compound	symmetry	case	theory	remark	result	experimental value
monoclinic C<sub>6</sub>Cl<sub>2</sub>N<sub>2</sub>S<sub>4</sub>	P2<sub>1</sub>/c	at 2 GPa	HISS	-	calculated bandgap energy 1.26 eV	-
Mg4Pt3Al	P4/mmm	on the lattice of Mg4Pt3In	AM05	-	density of states within about 0.2 eV of the Fermi energy 0.329 states/eV per atom	-
tetragonal SbSO	I4/mmm	at 4 GPa	r2SCAN	-	mean atomic volume 16.6 Å3/atom	-
tetragonal Cr-Ga compound Cr<sub>7</sub>Ga	I4/mmm	-	BLYP	doubtful	net spin moment 0.30 Bohr magnetons per atom	-
Co4AgFe	Pmm2	-	LDA	-	net spin moment 1.46 Bohr magnetons per atom	-
WMoS<sub>3</sub>Se	-	sheet	revTPSS	doubtful	conduction band minimum below the vacuum level 4.22 eV	-
3C-SiC	-	+2% biaxial strain in the (111) plane	AM05	without LO-TO splitting	highest optical phonon frequency at Γ 778 cm-1	unstrained SiC (3C (zinc blende), F-43m): highest zone-centre phonon 797.5 cm⁻¹ (292 K, FTIR reflectance)
trigonal LaCrN<sub>2</sub> (lanthanum chromium nitride)	P3<sub>1</sub>21	-	MACE-MPA-0 (machine-learned potential)	-	lowest Γ-point phonon frequency excluding acoustic modes (imaginary reported as negative) 85.75 cm-1	-
trigonal Hg<sub>3</sub>Zn<sub>5</sub>S<sub>5</sub>Se<sub>3</sub>	P3m1	+0.5% biaxial strain in the (0001) plane	MACE-MPA-0 (machine-learned potential)	-	strain energy E<sub>s</sub> 0.343 meV atom⁻¹; average in-plane stress (tensile positive) 0.457 GPa	-
orthorhombic TiCr<sub>2</sub>NbO<sub>8</sub> (titanium chromium niobium oxide)	C222	on the lattice of TiV2NbO8	r2SCAN	-	net spin moment 0.42 Bohr magnetons per atom	-
cubic CaTiF<sub>6</sub> (calcium titanium fluoride)	Fm-3m	+1% biaxial strain in the (001) plane	WC	doubtful	effective mass of electrons 4.46 m₀	-
TiAg	I41/amd	-	PBEsol	-	calculated bandgap energy 0.00 eV	-
Hf2NbSnS8	P2/m	+1% uniaxial strain along [001]	r2SCAN+D3(BJ)	-	a-axis lattice constant 5.850 Å; length of lattice vector b 3.555 Å; cell parameter along the c axis 12.65 Å; ρ 5.208 g/cm³; average nearest-neighbour interatomic distance 2.508 Å; shortest Nb–neighbor distance in the first coordination shell 2.481 Å	-
cubic Mg-Zr-Rh-In compound MgZrRhIn	F-43m	-	HSE06	-	calculated smallest valence-to-conduction band gap at the same k-point 1.607 eV; harmonic mean of the directional hole effective masses 0.706 m₀	-
BaRh3Zn2	P6/mmm	-	vdW-DF-C09	-	mean atomic volume 17.8 Å3/atom	-
Nb3Cr2Mo3	Immm	-	HSE06	-	density of states within about 0.2 eV of the Fermi energy 0.429 states/eV per atom	-
orthorhombic CS<sub>2</sub>	Cmce	at 2 GPa	rev-vdW-DF2	-	calculated bandgap energy 2.27 eV	-
rhombohedral Mn-Ru-Ga compound MnRu<sub>2</sub>Ga	R-3m	+0.75% biaxial strain in the (10-10) plane	r2SCAN	-	net spin moment 0.00 Bohr magnetons per atom	-
orthorhombic Cr-Fe compound Cr<sub>3</sub>Fe	Cmcm	-1.6% biaxial strain in the (001) plane	PBEsol	-	mean atomic volume 10.8 Å3/atom	-
Co2Pt2NiAl5	Amm2	-1.2% uniaxial strain along [010]	PBEsol+DMFT	-	calculated bandgap energy 0.00 eV	-
NiAs-type AlAs	P63/mmc	-1% biaxial strain in the (0001) plane	r2SCAN+D3(BJ)	-	mean atomic volume 17.5 Å3/atom	unstrained AlAs (F-43m): volume 22.67 Å³/atom (diffraction)
Cr5Au3	P4/mmm	-	MACE-MPA-0 (machine-learned potential)	-	lowest Γ-point phonon frequency excluding acoustic modes (imaginary reported as negative) 56.07 cm-1	-
tetragonal NaLi<sub>2</sub>CrO<sub>4</sub> (sodium lithium chromium oxide)	I-42m	at 7.5 GPa	HSE06	-	maximum atom-resolved spin moment 0.980 μ_B	-
monoclinic Li<sub>4</sub>CoSn<sub>2</sub>S<sub>7</sub> (lithium cobalt tin sulfide)	C2	-	mBEEF	doubtful	effective mass of electrons 1.86 m₀	-
tetragonal Na<sub>2</sub>CdSiSe<sub>4</sub>	I-42m	-	WC	-	E<sub>form</sub> -0.70 eV atom⁻¹	-
orthorhombic RuSbP	Pmn2<sub>1</sub>	-	SevenNet-l3i5 (machine-learned potential)	-	mean atomic volume 18.0 Å3/atom	-
monoclinic C<sub>10</sub>H<sub>8</sub>As<sub>3</sub>O<sub>6</sub>Nb	C2	-	r2SCAN+D3(BJ)	-	E<sub>form</sub> -0.24 eV atom⁻¹	-
tetragonal TaNbO<sub>5</sub> (tantalum niobium oxide)	P4/nmm	-	HSE06	-	calculated smallest valence-to-conduction band gap at the same k-point 4.197 eV	-
trigonal Li<sub>3</sub>YAs<sub>2</sub> (lithium yttrium arsenide)	P-3m1	-	MGGAC	-	harmonic mean of the directional hole effective masses 0.340 m₀	-
tetragonal Ba-Sr-La-Zn compound Ba<sub>5</sub>SrLa<sub>2</sub>Zn<sub>8</sub>	I4/mmm	-	HSE06	doubtful	density of states within about 0.4 eV of the Fermi energy 0.726 states/eV per atom	-
tetragonal Sc<sub>4</sub>CP<sub>2</sub>	I4/mmm	-	OFR2	-	density of states within about 0.2 eV of the Fermi energy 0.829 states/eV per atom	-
tetragonal K<sub>2</sub>Mg<sub>2</sub>SbBi	I-4m2	-	MACE-MPA-0 (machine-learned potential)	-	mean atomic volume 33.7 Å3/atom	-